Computed values

Calculations on Sn₃Co₃Si (Cm) ((001) in-plane biaxial strain of +2%, no out-of-plane cell relaxation) with DFT-r2SCAN yield a mean distance to the nearest neighbour of 2.425 Å, a shortest distance from Co to its first shell of neighbours of 2.268 Å and a longest distance from Co to its first shell of neighbours of 3.024 Å. With DFT-r2SCAN, we obtain for a freestanding sheet of ZrSSe (biaxial strain ε∥ = +1.5%) (remark: doubtful) an electron affinity of 5.00 eV. Calculations on anatase-type zirconia (biaxially strained by +1.5% in the (001) plane) with DFT-PBEsol (remark: without LO-TO splitting) yield a top optical phonon of 582 cm-1. When unstrained ZrO2 (monoclinic, P21/c) is measured, the highest zone-centre phonon is 753 cm⁻¹ (powder, Raman spectroscopy). With DFT-PBEsol, we obtain for ordered InP₀.₂₅Sb₀.₇₅ (Pmm2) (+2.4% uniaxial strain parallel to [001]) an energy relative to the unstrained cell of 2.391 meV/atom and a uniaxial stress, positive in tension of 1.017 GPa.